DFT results

According to rVV10, hexagonal GaTe (remark: without LO-TO splitting) has a highest zone-center phonon frequency of 263 cm⁻¹. Experiment gives GaTe (P63/mmc) a highest zone-centre phonon of 287.3 cm⁻¹ (film, 9 nm, Raman).
According to LAK, ScPb (Cmcm) has a volume of 26.6 Å³ per atom.
At the HISS level, Ba4Au2AsP (P2/m) (remark: doubtful) shows a hole mass (harmonic mean over directions) of 1.136 m_e.
According to optPBE-vdW, InGaSe2Te (Cm) (-1.5% biaxial strain in the (001) plane) has an energy relative to the unstrained cell of 4.011 meV/atom and a mean in-plane stress, positive in tension of -1.422 GPa.
According to DFT (PBEsol), VRh (Cmmm) (+1.5% biaxial strain in the (100) plane) has a calculated band gap of 0.00 eV.
At the HISS level, Zr3BC3 (P4/mmm) shows a calculated band gap of 0.00 eV.
According to optB88-vdW, karrooite (MgTi2O5) (Cmcm) (remark: doubtful: it includes the strain energy of another functional's geometry) has a formation energy of -3.32 eV per atom. In the lab, MgTi2O5 (Cmcm) shows a formation enthalpy of -2509 kJ/mol (298 K, NIST-JANAF thermochemical tables).
According to DFT (PBEsol), Ta2HfC3 (Immm) has a resistivity at 300 K of 15.5 μΩ cm.
At the DFT (r2SCAN) level, Ga2AlP2As (Imm2) (+2% biaxial strain in the (010) plane) shows an energy relative to the unstrained cell of 9.194 meV/atom and a mean in-plane stress, positive in tension of 3.491 GPa.
According to BEEF-vdW, In5Ga2Sb3As4 (R3m) has a lowest optical phonon at the zone centre (negative if imaginary) of 23.15 cm⁻¹.
According to DFT (PBEsol), Ag2PbBr4 (C2/m) (-0.75% biaxial strain in the (010) plane) (remark: doubtful) has a volume of 30.8 Å³ per atom.
At the hybrid DFT (HSE06) level, Ti2VCN2 (Cm) shows a density of states within about 0.2 eV of the Fermi level of 0.358 states/eV per atom, a spin polarisation near the Fermi level of 38.51 % and a largest spin moment on one atom of 0.825 μB.
According to MACE-MPA-0 (machine-learned potential), NbPd2Zn3 (P4mm) has a formation energy of -0.33 eV per atom.
At the DFT (PBEsol) level, Ge3Si5 (P-4m2) (+1.2% biaxial strain in the (110) plane) shows a calculated smallest direct gap of 0.475 eV.
According to DFT (PBEsol), ordered GaP0.5Sb0.5 (P3m1) (+1% uniaxial strain along [1-100]) has a density of states within about 0.2 eV of the Fermi level of 0.054 states/eV per atom, an energy relative to the unstrained cell of 0.715 meV/atom and a uniaxial stress, positive in tension of 0.941 GPa.
At the vdW-DF2 level, Ba2VO4 (I4/mmm) (+1% biaxial strain in the (100) plane) shows a net magnetic moment of 0.14 μB per atom.
According to sX-LDA, Ba4MgTe5 (R-3m) has a calculated smallest direct gap of 2.051 eV.
According to HSE12s+SOC, CsAg2RhF6 (R-3) (+0.8% uniaxial strain along [11-20]) has a calculated smallest direct gap of 4.584 eV.
According to r²SCAN+D3(BJ), ordered AlI0.5Br0.5 (C2/m) has a formation energy of -0.57 eV per atom.
At the r²SCAN+D3(BJ)-ATM level, Hg5Se4Te (R3m) (-1.2% uniaxial strain along [0001]) shows a volume of 30.2 Å³ per atom.
At the SevenNet-0 (machine-learned potential) level, Ca4H6BrCl (C2/m) shows a highest zone-centre vibration of the computed cell of 1275 cm⁻¹ and an energy of mixing from Ca2H3Br and Ca2H3Cl in the P-3m1 structure of 0.696 meV/atom.
At the DFT (r2SCAN) level, CsCd2GaSe4 (I-42m) (remark: doubtful) shows a long-wavelength refractive index (mean over directions) of 2.637.
At the HISS+SOC level, TiIr7 (Fm-3m) (-1% biaxial strain in the (001) plane) shows a density of states within about 0.2 eV of the Fermi level of 0.602 states/eV per atom, an energy relative to the unstrained cell of 6.024 meV/atom and a mean in-plane stress, positive in tension of -7.146 GPa.
At the SevenNet-0 (machine-learned potential) level, NiSn2 (Fm-3m) shows a longitudinal speed of sound in a polycrystal of 3.598 km/s, a transverse speed of sound in a polycrystal of 1.532 km/s and an elastic Debye temperature of 187.5 K.
According to SevenNet-l3i5 (machine-learned potential), CdHe2TiF6 (Fm-3m) has a lowest optical phonon at the zone centre (negative if imaginary) of -136.0 cm⁻¹.
At the SCAN+rVV10 level, RbGaGeCl6 (P312) shows a mean electron effective mass of 1.02 electron masses.
According to hybrid DFT (HSE06), Mg6CuAl (Amm2) has a volume of 20.0 Å³ per atom.
At the EAM (force field) level, Cu3Au-type AuAg3 (remark: without LO-TO splitting) shows a highest zone-center phonon frequency of 172 cm⁻¹.
At the hybrid DFT (HSE06) level, TiNbGeC (P-3m1) shows a volume of 13.6 Å³ per atom.
According to hybrid DFT (HSE06), CuGa3P2Te2 (P-4m2) (on the lattice of CuGa3P2Se2) (remark: without LO-TO splitting) has a highest zone-center phonon frequency of 397 cm⁻¹.
According to SevenNet-l3i5 (machine-learned potential), Li4IClBr2 (I-4) has a formation energy of -1.60 eV per atom.
According to HISS, Co2ZnSi (Cmmm) has a density of states within about 0.4 eV of the Fermi level of 0.319 states/eV per atom.